First-principles data

- Si4Ge3Sn (Pm): hybrid DFT (HSE06) formation enthalpy 0.08 eV atom⁻¹
- Ti3Ru3BP2 (P-62m): PET-OMat-S (machine-learned potential) lowest ω_opt(Γ) (< 0 if imaginary) 140.2 cm-1
- TiW (Pmm2): DFT (r2SCAN) (remark: doubtful: the average over energy may be far from the value at the Fermi level itself, and can even change the other way) density of states N(E) averaged over approximately EF ± 0.2 eV 0.722 states/eV per atom
- CaNiAu (Imma): DFT-PBEsol (remark: without LO-TO splitting) highest optical phonon frequency at Γ 231 cm-1
- β1-Cu3Al (Fm-3m): DFT (r2SCAN) (remark: without LO-TO splitting) highest optical phonon frequency at Γ 301 cm-1
- In4Al2P3Sb3 (P3m1), uniaxial [11-20] strain of +1.6%: DFT-PBEsol elastic strain energy 1.398 meV per atom, uniaxial tensile stress (negative in compression) 1.092 GPa
- FeAuNi (I4mm): PET-OMat-S (machine-learned potential) atomic volume 13.6 Å³ per atom
- SrAgSn (P63/mmc): DFT-PBEsol lowest ω_opt(Γ) (< 0 if imaginary) 12.51 cm-1
- Au2ZrP2 (P-3m1): DFT-PBEsol (remark: without LO-TO splitting) highest optical phonon frequency at Γ 307 cm-1
- anatase TiO2 (I41/amd), uniaxial [100] strain of -0.75%: DFT-PBEsol calculated minimum direct band gap 2.461 eV; vs observed: unstrained TiO2 (anatase, I41/amd): smallest direct gap 3.98 eV (experiment quoted from earlier work)
- LiAlI4 (I-4): Hartree-Fock+SOC (remark: without LO-TO splitting) highest optical phonon frequency at Γ 338 cm-1
- MgCu2SiSe4 (Pmn21), +2.4% uniaxial strain along [010]: DFT (r2SCAN) (remark: doubtful) εs 9.1
- BaLa3Zn2 (P4mm): AM05 calculated VBM–CBM gap 0.00 eV
- In2Al3AsP4 (R3m): HISS conduction-band effective mass 0.34 m_e
- W2IrPt (Cmmm): r²SCAN+SOC density of states N(E) averaged over approximately EF ± 0.2 eV 0.544 states/eV per atom, ⟨vF⟩ 4.775 10⁵ m/s, ΔE relative to Pmm2 50.93 meV per atom
- PdCo8 (I4/mmm), +2% biaxial strain in the (001) plane: DFT-PBEsol atomic volume 11.1 Å³ per atom
- MnCo (Pmma): hybrid DFT (HSE06) density of states N(E) averaged over approximately EF ± 0.2 eV 0.432 states/eV per atom, ⟨vF⟩ 5.742 10⁵ m/s
- Ni2B (I4/mcm): HSE03 lowest ω_opt(Γ) (< 0 if imaginary) 132.2 cm-1
- LaAlBr6 (Fm-3m): DFT-PBEsol (remark: without LO-TO splitting) highest optical phonon frequency at Γ 265 cm-1
- NbAl (Cmmm): MS-B86bl density of states N(E) averaged over approximately EF ± 0.2 eV 0.456 states/eV per atom, ⟨vF⟩ 5.295 10⁵ m/s, Drude ħω_p (rms average over x, y and z) 5.405 eV, bulk resistivity × MFP, directional mean 11.81 10⁻¹⁶ Ω m²
- Si3GeC6 (Cm), (100) plane strained biaxially by -1.5%: hybrid DFT (HSE06) cell parameter a 15.69 angstrom, lattice constant b 2.982 angstrom, lattice parameter c 4.344 angstrom, crystal density 3.889 g/cm3, average nearest-neighbor distance 1.721 angstrom, shortest C–X distance (X in the first shell) 1.606 angstrom
- Sc2SbSe (R3m), lattice parameters set to Sc2SbTe values: DFT-PBEsol calculated VBM–CBM gap 0.00 eV
- Mg2AgZn3 (R-3m): hybrid DFT (HSE06) atomic volume 17.2 Å³ per atom
- In3Ga3Al2P8 (R3m): HISS+SOC calculated VBM–CBM gap 2.09 eV